First-principles data

| crystal | symmetry | case | measured | functional | remark | calculated energy gap [eV] |
|---|---|---|---|---|---|---|
| α-quartz-type beryllium fluoride | - | - | - | GW (G0W0@PBE) | - | 12.9 |
| BeMg | P-6m2 | under 8 GPa pressure | - | PBE+D3(BJ) | - | 0.0 |
| LuCd | Pm-3m | on the lattice of SmCd | - | PBEsol | - | 0.0 |
| Al3AsPSb | Imm2 | - | - | HSE06 | - | 1.7 |
| SbSc5Se2Te7 | P3m1 | - | - | LDA | doubtful: the gap is so narrow that the bands may be crossed or inverted | 0.0 |
| Ba2O6TiZr | P4/mmm | - | Ba2O6TiZr (alloy, Pm-3m): band gap 3.3 eV (diffuse reflectance) | HSE06 | - | 3.6 |
| InOBr (indium oxybromide) | Pmmn | uniaxial ε_[010] = +4.5%, ε⊥ = 0 | - | HSE06@PBE | - | 2.9 |
| PdAs2O6 (palladium metaarsenate) | P-31m | - | - | LDA | - | 0.0 |
| Cs2Se (cesium selenide) | P63/mmc | under 2 GPa pressure | - | PBE | - | 2.2 |
| ZnSiN2 | R3m | - | - | GW (G0W0@PBE) | - | 1.8 |
| Be2C2TaV | P-6m2 | - | - | PBE | - | 0.0 |
| Sr2ZrHfO6 | P4/mmm | at 16 GPa | - | r²SCAN | - | 4.2 |
| AsBrHg2 | R3m | - | - | PBEsol | - | 0.0 |
| Cu3Mn | Pmmm | at the lattice parameters of Cu3Zn | - | PBEsol | - | 0.0 |
| GeBr2 (germanium dibromide) | - | 2D sheet | - | revPBE | - | 2.4 |
| ordered ZnS0.5Se0.5 | P3m1 | (0001) biaxial strain, ε = -3% | - | PBE0 | - | 2.9 |